As measured, PbSnO3 (Fd-3m) has a band gap of 2.8 eV (powder, UV-vis diffuse reflectance).
Q: What does DFT (PBEsol) give for lead metastannate (PbSnO3) (Pnma)?
A: The computed E_g^dir is 1.809 eV.

Q: What does HSE06 hybrid DFT give for Pb1 Se2 Sn2 Te1 (P3m1) (remark: doubtful: the gap is so narrow that the bands may be inverted)?
A: The electron effective mass is 0.11 m_0.

Q: What does DFT-LDA give for Cu1 Pt1 Sb2 (P-3m1)?
A: The enthalpy of formation is -0.25 eV atom⁻¹.

Q: What does r²SCAN+D3(BJ)-ATM give for As1 Ba4 Bi2 Sb1 Zn2 (Cm) (remark: doubtful: the gap is so narrow that the bands may be inverted)?
A: The electron effective mass is 0.70 m_0.

When CdAs2 (I4122) is measured, the band gap is 1.0 eV (approximate value, crystalline).
Q: What does r²SCAN50 give for cadmium diarsenide (CdAs2) (I4122)?
A: The computed energy band gap is 3.19 eV.

Task: estimate the DFT (PBEsol) result for Cd1 S3 Te2 Zn4 (R3m) (ε_biax = -1.5% in the (11-20) plane) (remark: without LO-TO splitting).
Answer: highest phonon wavenumber at q = 0 (without LO–TO splitting) 337 cm^-1

Q: What does r²SCAN+D3(BJ) give for Po1 Se4 Te1 (P2/m) (sheared by +5.4% between the [100] and [010] axes)?
A: The E_strained − E_unstrained is 7.470 meV atom⁻¹ and the τ_shear is 1.553 GPa.

Task: estimate the PET-OMat-S (machine-learned potential) result for Ag5 La1 (P6/mmm).
Answer: volume 21.8 A^3/atom